Simulation summary

With LDA, we obtain for Cd4Te3Se (P-43m) an electron effective mass m* of 0.04 m₀.
Calculations on BaAl2Te4 (I422) with PBEsol yield a G<sub>VRH</sub> of 15.79 GPa, an E<sub>VRH</sub> of 39.37 GPa, a stiffness matrix element C11 of 38.44 GPa, a stiffness matrix element C12 of 16.63 GPa and a stiffness matrix element C13 of 16.24 GPa.
With MACE-MPA-0 (machine-learned potential), we obtain for cesium hexaiodostannate(IV) (Fm-3m) an average volume per atom of 48 Å³/atom. In the lab, it shows a volume of 43.67 Å³/atom (293 K, diffraction).
With PW91, we obtain for Ge<sub>2</sub>HfSn (R3m) (remark: doubtful: it includes the strain energy of another functional's geometry) a ΔH<sub>f</sub> of 0.0 eV per atom.
Calculations on Pt2Ru2GeSi (R3m) with PBEsol yield an average volume per atom of 15 Å³/atom.
With PBEsol, we obtain for PbZnSeTe (P3m1) a hole effective mass (harmonic mean over directions) of 0.354 m₀.
Calculations on AlMoN<sub>2</sub> (P-3m1) with PET-OMat-S (machine-learned potential) yield a ΔH<sub>f</sub> of -0.8 eV per atom.
With LDA, we obtain for Cu2IrGa (Fm-3m) (at 5 GPa) an electronic density of states near the Fermi level (within about 0.2 eV) of 0.439 states/eV per atom and an average Fermi velocity of 6.945 10⁵ m/s.
Calculations on TiSnSi2O8 (Pm) with MACE-MPA-0 (machine-learned potential) yield a G<sub>VRH</sub> of 132.6 GPa, an E<sub>VRH</sub> of 332.0 GPa, a Poisson's ratio (Voigt–Reuss–Hill average) of 0.252, a v<sub>L</sub> (polycrystal) of 8.971 km s⁻¹, a shear sound speed (polycrystalline) of 5.165 km s⁻¹ and a Debye temperature from elastic constants of 798.9 K.
Calculations on NbO<sub>4</sub>W (Cmmm) (+1.2% biaxial strain in the (001) plane) with PBE yield an electronic density of states near the Fermi level (within about 0.2 eV) of 0.511 states/eV per atom, an elastic strain energy of 5.395 meV/atom and a mean in-plane stress σ<sub>∥</sub> (positive = tensile) of 6.080 GPa.
With PBE, we obtain for CsLi<sub>3</sub>O<sub>2</sub> (P-3m1) (remark: doubtful) a hole effective mass (harmonic mean over directions) of 4.930 m₀.
Calculations on Mo3WS5Se3 (P3m1) (+0.8% biaxial strain in the (0001) plane) with PBE+D3(BJ) yield an average volume per atom of 18 Å³/atom.
Calculations on zirconium oxide (P4<sub>2</sub>/nmc) (+1.5% biaxial strain in the (110) plane) with PBE yield an elastic strain energy of 4.998 meV/atom and a mean in-plane stress σ<sub>∥</sub> (positive = tensile) of 4.849 GPa.
Calculations on Co<sub>7</sub>GeSi (P3m1) with SCAN yield an electronic density of states near the Fermi level (within about 0.2 eV) of 0.667 states/eV per atom, a DOS spin polarization near E<sub>F</sub> of -46.61 % and a largest local magnetic moment (spin contribution) of 1.869 μB.
Calculations on cubic elpasolite F₆KRb₂V ([111] axis strained uniaxially by -3.6%) with WC yield a theoretical energy band gap of 0.0 eV.
Calculations on MoSi<sub>4</sub>W (Cmmm) (+1.5% biaxial strain in the (100) plane) with LDA yield an electronic density of states near the Fermi level (within about 0.2 eV) of 0.091 states/eV per atom, an elastic strain energy of 10.43 meV/atom and a mean in-plane stress σ<sub>∥</sub> (positive = tensile) of 8.189 GPa.